Calculated properties

Sb2Te3, sheet by PW91 => electron affinity χ 4.2 eV
ordered GaTe$_{0.5}$Se$_{0.5}$ in P3m1, trigonal, Sb$_{Se}$ defect (site 3 of 4), 1 in 12 by PBE+D3(BJ) => substitutional energy 1.4 eV
Pt4SeS3Te4, sheet by r2SCAN => calculated E$_{gap}$ 1.1 eV
gallium phosphide (GaP), (110) facet, 9.6 Å film by revPBE => ionization energy 5.2 eV; vs measured: ionisation energy = 6.01 eV ((110) face)